Computed values

With PBEsol, we obtain for Ge3Si5 in Pmm2 ((001)-plane biaxial strain: +4.5%) a lowest optical phonon at the zone centre (negative if imaginary) of 96.98 cm⁻¹.
Calculations on Al2Li2Se3Te in C2 with mBJ yield a mean electron effective mass of 0.39 electron masses.
With PET-MAD-S 1.6 (machine-learned potential), we obtain for O6ReW in P4/mmm (remark: without LO-TO splitting) a highest zone-center phonon frequency of 898 cm⁻¹.
Calculations on Pb8SSe7 in Amm2 with optB88-vdW (remark: doubtful: it includes the strain energy of another functional's geometry) yield a formation energy of -0.62 eV per atom.
Calculations on BeHgTe4Zn2 in C2 with PBE yield a mean electron effective mass of 0.08 electron masses.
With r²SCAN+D4, we obtain for tetragonal BiBrO (uniaxial ε_[100] = +1.5%, ε⊥ = 0) (remark: doubtful) a hole mass (harmonic mean over directions) of 1.080 m_e.
Calculations on cubic K2SiF6 in Fm-3m with PBE0@PBE yield a calculated band gap of 10.69 eV. Measurements on it find an optical gap of 9.6 eV (powder, 7.3 K, exciton peak in synchrotron VUV luminescence excitation spectrum).
Calculations on Bi2O6PbSn in R3 with LDA yield a lowest optical phonon at the zone centre (negative if imaginary) of 83.11 cm⁻¹, a mean electronic relative permittivity of 6.847, a long-wavelength refractive index (mean over directions) of 2.617 and a birefringence (extraordinary less ordinary index) of -0.104.
Calculations on InO6ScZn3 in R3m with r2SCAN yield a calculated smallest direct gap of 1.474 eV.
Calculations on Ag4Li2S3 in P-3m1 with LDA (remark: doubtful) yield a density of states within about 0.2 eV of the Fermi level of 0.108 states/eV per atom.
Calculations on MoS8V2W in P-6m2 ((0001)-plane biaxial strain: +1.5%) with RPBE yield a net magnetic moment of 0.13 μB per atom.
With r2SCAN, we obtain for Al2As3Ga2Sb in Pm a mean distance from the As site to its 4 nearest neighbours of 2.475 Å.
With RPBE, we obtain for ferroelectric LiNbO3 in R3c ((0001)-plane biaxial strain: -1.5%) a volume of 11.2 Å³ per atom. In the lab, unstrained LiNbO3 (R3c) shows a volume of 10.62 Å³/atom (293 K, diffraction).
With PBEsol, we obtain for AlAs ((001) biaxial strain, ε∥ = +2.25%, ε⊥ = 0) a static dielectric constant of 12.1. As measured, unstrained AlAs (F-43m) has a static permittivity of 10.06 (300 K).
Calculations on C3Ge3Si5Ta in Pm with PET-OMat-S (machine-learned potential) yield a volume of 14.9 Å³ per atom.
With optB86b-vdW, we obtain for CaHf2O6Pb in P4/mmm (remark: doubtful: it includes the strain energy of another functional's geometry) a formation energy of -3.13 eV per atom.